Calculated properties

[MS-B86bl] MoLa2MgO6 in R-3, #148: net magnetization = 0.20 μB/atom
[r²SCAN] Ni2CrCd5O8 in P4/mmm, #123, fixed Mg5CrNi2O8 cell: net magnetization = 0.45 μB/atom
[PBEsol] ZrUCsTe5 in Pmma, #51, shear strain of +2.25% between the [001] and [010] directions (remark: doubtful): net magnetization = 0.21 μB/atom
[WC] EuSe2 in P4/nmm, on the lattice of LaSe2: net magnetization = 2.11 μB/atom; vs measured: unstrained EuSe2 (tetragonal, I4/mcm): saturation moment per atom 2.333 μB (single crystal, in a saturating field, 2 K, isothermal magnetisation)
[LDA] Pt2Ti2VS10 in P-3m1, #164, fixed VSn2Pt2S10 cell: net magnetization = 0.07 μB/atom
[HSE06] Cr2Cu2Sr2TeS5 in Pm, #6, fixed Ba2Cu2Cr2TeS5 cell: net magnetization = 0.50 μB/atom
[PBEsol] ZrMnIr in Imma, +1.5% biaxial strain in the (001) plane: net magnetization = 0.00 μB/atom
[BEEF-vdW] MnBa2Se4 in I4/mmm, #139 (remark: not the ground state): net magnetization = 0.00 μB/atom
[HSE06] Ru5AgCo4 in P4/mmm, #123, +1% [100] uniaxial strain (remark: doubtful): net magnetization = 1.71 μB/atom
[PBEsol] Fe6Si in R-3m, #166, at a pressure of 2.5 GPa: net magnetization = 1.65 μB/atom
[MS-B86bl] Ru3UB2 in P6/mmm, #191: net magnetization = 0.21 μB/atom
[N12] Nb4ZrFe5 in P4/mmm, at 6 GPa: net magnetization = 0.38 μB/atom
[PBEsol] Pt8Co2MnFe in P-31m, #162: net magnetization = 1.05 μB/atom
[MS-B86bl] Ni9GdMg2 in R-3m, #166 (remark: doubtful): net magnetization = 0.83 μB/atom
[PBEsol] NiCuO2 in C2/m, #12, magnetic configuration: parallel: net magnetization = 0.25 μB/atom
[r²SCAN] CoFeCr10 in I4/mmm, #139 (remark: doubtful): net magnetization = 0.43 μB/atom